First-principles data

We ran GGA-PBE on orthorhombic Ag<sub>3</sub>Sn and found that its average volume per atom is 19.4 Å3/atom. In experiments on it, the volume is 18.49 Å³/atom (diffraction).
We ran GFN1-xTB (tight binding) on Pb<sub>5</sub>CdTe<sub>6</sub> (space group C2/m, monoclinic) (-1% [100] uniaxial strain) and found that its average volume per atom is 30.0 Å3/atom.